First-principles data

PbSbO3 (Pm-3m) | LDA | volume: 15 Å³/atom
hafnium zirconium vanadium nitride HfZrVN3 (#107) | MACE-MPA-0 (machine-learned potential) (remark: without LO-TO splitting) | top optical phonon: 586 cm-1
MnBr2 (C2/m), +1.6% biaxial strain in the (001) plane | r2SCAN+rVV10 | net moment: 0.0 μB/atom
InGa2P2As (#156), 4 GPa | MS2 | volume: 22 Å³/atom
CoAuAg2 (Pmm2) | PET-OMat-S (machine-learned potential) (remark: without LO-TO splitting) | top optical phonon: 186 cm-1
niobium tungsten oxide NbWO4 (#65), -1.5% [100] uniaxial strain | PET-OMAD-S (machine-learned potential) | energy relative to the unstrained cell: 4.381 meV/atom | uniaxial stress, positive in tension: -8.141 GPa
MgCu2VO4 (P-6m2), -1.5% biaxial strain in the (0001) plane | r2SCAN (remark: doubtful) | density of states within about 0.2 eV of the Fermi level: 0.160 states/eV per atom
HfTi3Se5O3 (Pmm2), at 3 GPa | r2SCAN | density of states within about 0.4 eV of the Fermi level: 0.201 states/eV per atom
CuAl (P-6m2), -0.75% uniaxial strain along [0001] | LDA | volume: 13 Å³/atom; vs lab value: unstrained CuAl (C2/m): volume = 14.03 Å³/atom (diffraction)
lithium zinc tin sulfide Li2ZnSnS4 (#121), under uniaxial strain of +1.5% in the [100] direction, other dimensions fixed | r2SCAN | energy relative to the unstrained cell: 0.881 meV/atom | uniaxial stress, positive in tension: 0.985 GPa
gallium telluride GaTe, 2D form | PBE | electron affinity: 3.9 eV
HgGeO3 (#155) | PBEsol (remark: doubtful) | density of states within about 0.2 eV of the Fermi level: 0.038 states/eV per atom
In6Al2N7P (#8) | PBE | energy of formation: -0.1 eV/atom
TiSi4C5 (#160) | GFN1-xTB (tight binding) | mean electron mass: 2.22 m_e
intermetallic Ir3Pt (#221) | PBE (remark: doubtful) | mean Fermi velocity: 4.362 10⁵ m/s
ordered PbZr0.5Ti0.5O3 (#25) | SCAN | volume: 14 Å³/atom
hcp Zn (P63/mmc), +2% uniaxial strain along [0001] | PBEsol | lowest optical phonon at the zone centre (negative if imaginary): 66.32 cm⁻¹
Al3As2Sb (#8), biaxially strained by +2% in the (001) plane | PET-MAD-S 1.6 (machine-learned potential) | volume: 26 Å³/atom
anatase-type ZrO2 | HSE06@PBE | calculated band gap: 5.8 eV; vs lab value: ZrO2 (phase not stated): band gap = 5.8 eV (gate oxide)
ZrSeTe (#187), +1% [11-20] uniaxial strain | PBE+D3(BJ) (remark: doubtful) | density of states within about 0.2 eV of the Fermi level: 0.407 states/eV per atom
copper gallium sulfide CuGaS2 (#156), biaxially strained by +1% in the (10-10) plane | PBE | lattice constant c: 6.290 Å | density: 4.161 g/cm³ | mean distance to the nearest neighbour: 2.282 Å | shortest distance from S to its first shell of neighbours: 2.237 Å | longest distance from S to its first shell of neighbours: 2.435 Å | strain normal to the (10-10) plane: -0.846 %; vs lab value: unstrained CuGaS2 (gallite, I-42d): density = 4.4 g/cm³
SrCaNCl (#160), biaxially strained by +3.6% in the (0001) plane | PBE | static permittivity: 18
SiGe (P63/mmc) | PBEsol | volume: 18 Å³/atom
vanadium thallium oxide V7TlO12 (#12) | PBE+U | net moment: 0.6 μB/atom
TiTaCN (#123) | MACE-MPA-0 (machine-learned potential) | lowest optical phonon at the zone centre (negative if imaginary): 142.3 cm⁻¹
Hf2Ag (I4/mmm), at 1.5 GPa | PBEsol | volume: 20 Å³/atom
titanium cadmium phosphide Ti2CdP2 (#99), 10 GPa | PBE | volume: 19 Å³/atom
lead zirconium tin oxide Pb2ZrSnO6 (#38) | PET-OMAD-S+D3(BJ) (machine-learned potential) | energy relative to the Pmm2 order: -8.565 meV/atom
CdInTeSe (#123), +3% [110] uniaxial strain | PBE | density of states within about 0.2 eV of the Fermi level: 0.229 states/eV per atom | mean Fermi velocity: 11.13 10⁵ m/s
AgCoO2 (R-3m), on the lattice of NaCoO2 | LDA | calculated band gap: 0.2 eV
ordered Sn0.25Si1.25Ge0.5C (#8), biaxially strained by +0.75% in the (010) plane | r2SCAN | volume: 15 Å³/atom
CdHgTe2 (P-6m2), started as P-6m2 | r2SCAN | energy of formation: -0.2 eV/atom